Simulation summary

tetragonal Ga₂BeIr₂Nb₂ (space group P4̄m2) was studied in DFT (PBE), where its E_f equals -0.43 eV atom⁻¹.
Within DFT (r2SCAN), tetragonal Sc₂Y₂SrO₇ (space group I4/mmm) is found to have a calculated electronic band gap of 4.07 eV.
tetragonal AuCsCl₃ perovskite (space group I4/mmm) was studied in r²SCAN+rVV10, where its density equals 4.98 g/cm^3, its decomposition energy (negative if stable) equals -29 meV per atom and its cohesive energy of the solid equals 3.03 eV atom⁻¹.
Within DFT (r2SCAN), rhombohedral Al₆Ni₁₁La₂ (space group R3̄m) is found to have a cell volume per atom of 13.9 Å3/atom.
triclinic Ag₃F₈ (space group P1̄) was studied in DFT (r2SCAN), where its E_f equals -1.21 eV atom⁻¹.
Within DFT (PBE), triclinic Ag₃F₁₃ (space group P1) is found to have a calculated electronic band gap of 0.43 eV.
tetragonal Cu₂ReTi₂H₂ (space group I4mm) was studied in DFT (r2SCAN), where its total magnetic moment per atom equals 0.00 μB/atom.
Within r²SCAN+U, cubic VCrRa₂O₆ (space group Fm3̄m) is found to have a net magnetization of 0.00 T.
monoclinic CoFe₅P₂ (space group C2) was studied in DFT (PBE), where its total magnetic moment per atom equals 1.32 μB/atom.
Within DFT (r2SCAN), pentlandite-type RuCo₈S₈ is found to have an E_f of -0.47 eV atom⁻¹.
Within r²SCAN+rVV10 fit to orders, mean field, β-MnS (transition: Néel) is found to have a molecular-field Néel point (fit to ordered spin states) of 485 K.
orthorhombic CrMgRb₂F₆ (space group Pmc2₁) was studied in r²SCAN+U, where its maximum atomic magnetic moment μ_max equals 3.10 μ_B, its net magnetization equals 0.00 T and its energy change from FM to the most stable non-FM ordering equals -2 meV per magnetic atom.
In experiments on CoK2F4 (I4/mmm), the density is 3.22 g/cm³. Within r²SCAN+U, tetragonal CoK₂F₄ (space group I4/mmm) is found to have a density of 2.80 g/cm^3 and a decomposition energy (negative if stable) of 166 meV per atom.
tetragonal AlZn₃Pd₄ (space group P4/mmm) was studied in DFT (r2SCAN), where its total magnetic moment per atom equals 0.00 μB/atom.
rhombohedral Eu₂SeS (space group R3̄m) was studied in DFT (PBE), where its maximum atomic magnetic moment μ_max equals 6.75 μ_B, its net magnetization equals 1.52 T, its Fermi-level spin polarization magnitude equals 82 % and its energy change from FM to the most stable non-FM ordering equals 11 meV per magnetic atom.
orthorhombic Ni₂NbScSi₂ (space group Pmc2₁) (treated as non-magnetic) was studied in DFT (PBE), where its density equals 6.07 g/cm^3, its cohesive energy of the solid equals 5.77 eV atom⁻¹ and its N(EF) equals 0.34 per eV per atom.
trigonal Mg₆Sr₄Li₂N₇ (space group P3m1) was studied in r²SCAN+rVV10, where its ionisation energy of a free-standing layer equals 3.44 eV, its work function difference ΔΦ between the two faces of a free-standing layer equals 0.75 eV, its calculated bandgap difference ΔEg (isolated layer minus bulk crystal) equals 0.00 eV, its areal magnetization of an isolated monolayer equals 0 μB per nm² and its exfoliation energy per unit area equals 58.5 meV/Å².
Within DFT (r2SCAN), orthorhombic Mg₂AsN₃ (space group Cmc2₁) is found to have a total magnetic moment per atom of 0.00 μB/atom.
monoclinic AlCd₂LiS₄ (space group Pm) was studied in HSEsol, where its calculated electronic band gap equals 2.43 eV.
rhombohedral NiCuF₆ (space group R3̄) was studied in hybrid DFT (HSE06), where its calculated electronic band gap equals 1.39 eV.
rhombohedral SnPbLi₅ (space group R3m) was studied in DFT (r2SCAN), where its cell volume per atom equals 18.6 Å3/atom.
Within r²SCAN with independent particles and HSE06's gap, at long wavelengths, ilmenite-type VCuO₃ (space group R3̄) (gap: HSE06, wavelength: 589, thickness: 500) is found to have a zero-frequency IPA refractive index n(0) of 3.74 and an independent-particle birefringence Δn in the long-wavelength limit of 0.290.
orthorhombic AlP (space group Cmc2₁) was studied in hybrid DFT (HSE06), where its total magnetic moment per atom equals 0.00 μB/atom.
monoclinic Bi₃Na₇O₁₀ (space group C2/m) was studied in r²SCAN+D3, where its density equals 5.94 g/cm^3 and its decomposition energy (negative if stable) equals 34 meV per atom.
Within DFT (PBE), Nb3PtB4 (space group Pmmm) (no spin) is found to have a cell volume per atom of 11.2 Å3/atom.
Within DFT (r2SCAN), tetragonal HgTl₂GeTe₄ (space group I4̄2m) is found to have an E_f of -0.25 eV atom⁻¹.
LaPdSn (space group Pnma) was studied in DFT (r2SCAN), where its shear modulus G equals 29 GPa and its E-modulus equals 77 GPa.
monoclinic Fe₂K₃Cl₉ (space group C2) was studied in r²SCAN+U+rVV10, where its cell volume per atom equals 24.6 Å3/atom.
Within r²SCAN+rVV10, trigonal LaCsO₂ (space group P3̄m1) is found to have an E_f of -2.77 eV atom⁻¹.
Experiment gives LiH3O2 (C2/m) a volume of 7.59 Å³/atom (diffraction). LiOH·H2O (space group Cm) was studied in r²SCAN+D4, where its cell volume per atom equals 8.3 Å3/atom.
thortveitite-type Mg₂As₂O₇ (space group C2/m) was studied in DFT (r2SCAN), where its shear modulus G equals 56 GPa and its E-modulus equals 146 GPa.
Within DFT (PBE), orthorhombic Sb₂O₃ (space group Pna2₁) is found to have a total magnetic moment per atom of 0.00 μB/atom.